Simulation summary

| Compound | Symmetry | Case | Functional | Remark | Result | measured |
|---|---|---|---|---|---|---|
| GeSc2Se2Te2 | I-4m2 | +1% uniaxial strain along [100] | DFT (PBEsol) | - | lattice constant c 11.42 Å; density 5.295 g/cm³; mean distance to the nearest neighbour 2.770 Å; shortest distance from Ge to its first shell of neighbours 2.798 Å; longest distance from Ge to its first shell of neighbours 2.902 Å; mean transverse strain -0.110 % | - |
| Ba2HfZrO6 | No. 123 | uniaxial strain ε = +4.5% along [100] | DFT (PBE) | - | lattice constant c 4.185 Å; density 6.915 g/cm³; mean distance to the nearest neighbour 2.279 Å; shortest distance from O to its first shell of neighbours 2.093 Å; longest distance from O to its first shell of neighbours 2.157 Å; mean transverse strain -1.002 % | - |
| LiRuP | P-62m | - | DFT (PBEsol) | doubtful | lattice constant c 3.245 Å | - |
| ordered Hf0.5Zr0.5O2 | No. 115 | (100) biaxial strain, ε = -3% | r2SCAN meta-GGA | - | lattice constant c 5.059 Å; density 8.557 g/cm³; mean distance to the nearest neighbour 2.067 Å; shortest distance from Zr to its first shell of neighbours 2.051 Å; longest distance from Zr to its first shell of neighbours 2.107 Å; strain normal to the (100) plane 2.461 % | - |
| BaSr2Ru3O9 | P4/mmm | +0.8% biaxial strain in the (100) plane | DFT (PBEsol) | - | lattice constant c 11.88 Å; density 6.829 g/cm³; mean distance to the nearest neighbour 2.123 Å; shortest distance from Ru to its first shell of neighbours 1.952 Å; longest distance from Ru to its first shell of neighbours 2.014 Å; strain normal to the (100) plane -0.683 % | - |
| Ga5As4Sb | R3m | -3% biaxial strain in the (10-10) plane | DFT (PBE) | - | lattice constant c 49.13 Å; density 5.338 g/cm³; mean distance to the nearest neighbour 2.458 Å; shortest distance from As to its first shell of neighbours 2.430 Å; longest distance from As to its first shell of neighbours 2.513 Å; strain normal to the (10-10) plane 1.915 % | - |
| LiSbO3 | No. 148 | (11-20) biaxial strain, ε = -1.5% | DFT (PBE) | - | lattice constant c 14.56 Å; density 5.057 g/cm³; mean distance to the nearest neighbour 2.009 Å; shortest distance from O to its first shell of neighbours 1.995 Å; longest distance from O to its first shell of neighbours 2.081 Å; strain normal to the (11-20) plane 0.828 % | unstrained LiSbO3 (R-3): c = 14.57 Å (powder) |
| HgZnSeTe | No. 160 | - | DFT (PBE) | doubtful | lattice constant c 21.74 Å | - |